{"compound": "BaZn₂GaSn", "space_group": "No. 107", "method": "r²SCAN", "volume [Å³ per atom]": 23.8}
{"compound": "Rb2InNpCl6", "space_group": "P21/c", "method": "r2SCAN+U", "volume [Å³ per atom]": 34.6}
{"compound": "CsK₂AuO₂", "space_group": "No. 62", "method": "r²SCAN", "volume [Å³ per atom]": 23.8, "experimental value": "volume = 23.91 Å³/atom (diffraction)"}
{"compound": "Co₂ZnGe₂", "space_group": "No. 59", "method": "r²SCAN", "volume [Å³ per atom]": 13.3}
{"compound": "Ni₄IrZn₃", "space_group": "No. 51", "method": "r²SCAN", "volume [Å³ per atom]": 11.9}
{"compound": "Sn₃As₄", "space_group": "No. 12", "method": "r2SCAN+rVV10", "volume [Å³ per atom]": 25.5}
{"compound": "Y₅Bi₃", "space_group": "No. 193", "method": "r2SCAN+rVV10", "volume [Å³ per atom]": 28.8, "experimental value": "Y5Bi3 (Pnma): volume = 28.87 Å³/atom (diffraction)"}
{"compound": "Fe₅Co", "space_group": "No. 12", "method": "r²SCAN", "volume [Å³ per atom]": 11.6}
{"compound": "NaAg₂HfF₈", "space_group": "No. 10", "method": "r2SCAN+rVV10", "volume [Å³ per atom]": 15.0}
{"compound": "Tl2Cu2TiTe4", "space_group": "C222", "method": "r2SCAN+rVV10", "volume [Å³ per atom]": 28.1}
{"compound": "ScMgRh₂Ga₂", "space_group": "No. 164", "method": "r²SCAN", "volume [Å³ per atom]": 15.8}
{"compound": "CaMg₂BiAs", "space_group": "No. 156", "method": "r2SCAN+rVV10", "volume [Å³ per atom]": 26.3}
{"compound": "Rh5AgIn4", "space_group": "P4/mmm", "method": "r²SCAN", "volume [Å³ per atom]": 16.3}
{"compound": "Mg₃PdGa₂Al₃", "space_group": "No. 189", "method": "r²SCAN", "volume [Å³ per atom]": 17.7}
{"compound": "BaRh₄Si₄", "space_group": "No. 87", "method": "r²SCAN", "volume [Å³ per atom]": 17.4}
{"compound": "Ti2Ga3", "space_group": "Fdd2", "method": "r²SCAN", "volume [Å³ per atom]": 15.6, "experimental value": "Ti2Ga3 (P4/m): volume = 15.84 Å³/atom (diffraction)"}
{"compound": "Sc₆AsSe₃S₂", "space_group": "No. 12", "method": "r²SCAN", "volume [Å³ per atom]": 19.5}
{"compound": "RbCdRhBr₆", "space_group": "No. 149", "method": "r2SCAN+rVV10", "volume [Å³ per atom]": 33.4}
{"compound": "Co₃Ir", "space_group": "No. 47", "method": "r²SCAN", "volume [Å³ per atom]": 12.0}
{"compound": "CaAu₂Al₂", "space_group": "No. 129", "method": "r²SCAN", "volume [Å³ per atom]": 20.1}
{"compound": "Zr₄FeAg", "space_group": "No. 124", "method": "r²SCAN", "volume [Å³ per atom]": 20.2}
{"compound": "NiTcO₅", "space_group": "No. 15", "method": "r2SCAN+U", "volume [Å³ per atom]": 14.9}
{"compound": "Sc₂ZrGa", "space_group": "No. 123", "method": "r²SCAN", "volume [Å³ per atom]": 21.0}
{"compound": "Rb₃Pb₂NpS₆", "space_group": "No. 12", "method": "r2SCAN+rVV10", "volume [Å³ per atom]": 28.8}